Calculated properties

AlAg in C2/m, -1% biaxial strain in the (100) plane by DFT (PBE) => volume 17 Å³/atom; vs experiment: unstrained AlAg (R-3m): volume 17.18 Å³/atom (diffraction)
Cu$_3$Bi$_2$PS$_6$ in P$\bar{3}$m1, #164 by MACE-MPA-0 (machine-learned potential) => volume 19 Å³/atom
Ta$_2$W$_3$CN$_4$ in P3m1, #156 by DFT (PBE) => volume 11 Å³/atom
Nb$_6$CoCu in Pm$\bar{3}$, #200, +1.6% uniaxial strain parallel to [001] by DFT (PBEsol) => volume 16 Å³/atom
TaNb$_3$As$_2$P$_2$ in Cm, #8 by DFT (PBEsol) => volume 16 Å³/atom
HfV$_2$Si$_6$ in C222, #21 by DFT (PBEsol) => volume 14 Å³/atom
CdGeO$_2$ in P4mm, #99, under 1 GPa pressure by r²SCAN+rVV10 => volume 13 Å³/atom
InGa$_3$Sb$_3$As in Cm, #8 by PET-OMat-S (machine-learned potential) => volume 30 Å³/atom
clinopyroxene MgGeO3 in C2/c, at 1.5 GPa by DFT (PBE) => volume 11 Å³/atom; vs experiment: MgGeO3 (C2/c) at ambient pressure: volume 10.88 Å³/atom (293 K, diffraction)
Na$_3$BN$_2$ in P2$_1$/c, #14, (100)-plane biaxial strain: +1.6% by PET-OMat-S (machine-learned potential) => volume 14 Å³/atom; vs experiment: unstrained Na3BN2 (P21/c): volume 13.87 Å³/atom (diffraction)
CaAlGaSe$_4$ in I$\bar{4}$, #82 by DFT (r2SCAN) => volume 27 Å³/atom
delafossite PdCoO$_2$, under 3 GPa pressure by optB88-vdW => volume 10 Å³/atom
Ru$_2$CoNiSi$_8$ in P2/m, #10, under 3 GPa pressure by DFT (PBE) => volume 14 Å³/atom
LiCaMg$_2$ in P4/mmm, #123, (001)-plane biaxial strain: +2.4% by DFT (PBE) => volume 27 Å³/atom
Ga$_2$Al$_2$N$_3$As in Cm, #8, +1.5% uniaxial strain parallel to [001] by DFT (PBE) => volume 14 Å³/atom
praseodymium oxyselenide in P$\bar{3}$m1, #164 by DFT (PBEsol) => volume 18 Å³/atom; vs experiment: volume 19.66 Å³/atom (diffraction)